DFT results

wurtzite ZnS (P63mc) | DFT-LDA | calculated band gap: 2.23 eV [observed: band gap 3.91 eV (2H, 2 K, gap at Gamma)]
ordered Sc0.5Al0.5N (P4/mmm) | GW (G0W0 from PBE) | calculated band gap: 1.74 eV
3C-SiC (F-43m), at 4 GPa | GW (G0W0 from PBE) | calculated band gap: 2.22 eV [observed: SiC (β (cubic, diamond-type), F-43m) at ambient pressure: band gap 2.2 eV]
TlI (Cmcm) | r2SCAN meta-GGA | calculated band gap: 2.53 eV [observed: band gap 2.8 eV]
GaBP2 (P3m1), at 3 GPa | r2SCAN+rVV10 | calculated band gap: 0.49 eV
ordered In0.5Ga0.5N (P-4m2), -1% biaxial strain in the (110) plane | DFT (PBEsol) | calculated band gap: 0.32 eV [observed: In0.5Ga0.5N (alloy, wurtzite, P63mc): band gap 1.75 eV (film, 295 K, optical absorption)]
KNa2CuO2 (I4mm), at 8 GPa | DFT-LDA | calculated band gap: 1.97 eV
Ga2AlP3 (I-4m2) | HSE06@PBE | calculated band gap: 2.28 eV
layered LiRhO2 (R-3m) | DFT (PBEsol) | calculated band gap: 1.35 eV
wurtzite CdSe (P63mc), at 4 GPa | HSE06@PBE | calculated band gap: 1.60 eV [observed: CdSe (P63mc) at ambient pressure: band gap 1.74 eV (300 K)]
rock-salt CaSe (Fm-3m), at 6 GPa | GW (G0W0 from PBE) | calculated band gap: 3.22 eV [observed: CaSe (NaCl type, Fm-3m) at ambient pressure: band gap 3.85 eV (single crystal, 2 K, indirect, X conduction band to Γ valence band)]
BaMg2Sb2 (P-3m1) | GLLB-SC | calculated band gap: 1.80 eV
epsilon-HfH2 (I4/mmm), -0.8% biaxial strain in the (001) plane | DFT-LDA | calculated band gap: 0.00 eV
NbRh (P4/mmm) | optB88-vdW | calculated band gap: 0.00 eV [observed: band gap 0 eV (L1_0, a metal, no gap)]
zinc-blende ZnSe (F-43m), -2.4% uniaxial strain along [001], other dimensions held | HSE06@PBE | calculated band gap: 2.45 eV [observed: ZnSe (F-43m): band gap 2.7 eV (p-type)]
Föppl-structure LiO | HSE06@PBE | calculated band gap: 4.42 eV [observed: optical gap 3.0 eV (powder, 295 K, UV/Vis diffuse reflectance)]
TaWMo2 (Cmm2) | revPBE | calculated band gap: 0.00 eV
galena (PbS) (Fm-3m), at 1 GPa | WC (remark: doubtful: the gap is so narrow that the bands may be crossed or inverted) | calculated band gap: 0.13 eV [observed: PbS (Fm-3m) at ambient pressure: band gap 0.41 eV (bulk)]
Na2HgO2 (I4/mmm), at 2.5 GPa | HSE06@PBE | calculated band gap: 2.98 eV
rock-salt SrSe (Fm-3m), +1.5% uniaxial strain along [001], other dimensions held | HSE06 hybrid DFT | calculated band gap: 3.05 eV [observed: unstrained SrSe (NaCl type, Fm-3m): band gap 3.81 eV (single crystal, 2 K, indirect, X conduction band to Γ valence band)]
Nb3VN4 (P-6m2) | r2SCAN meta-GGA | calculated band gap: 0.00 eV
CaS (Fm-3m), on the lattice of SrS | r2SCAN meta-GGA | calculated band gap: 3.11 eV [observed: unstrained CaS (Fm-3m): band gap 4.4 eV (indirect)]
AgCo2Ge (Fm-3m), on the lattice of LiCo2Ge | r2SCAN meta-GGA | calculated band gap: 0.00 eV
CaH2 (Fm-3m) | PBE+D3 | calculated band gap: 0.00 eV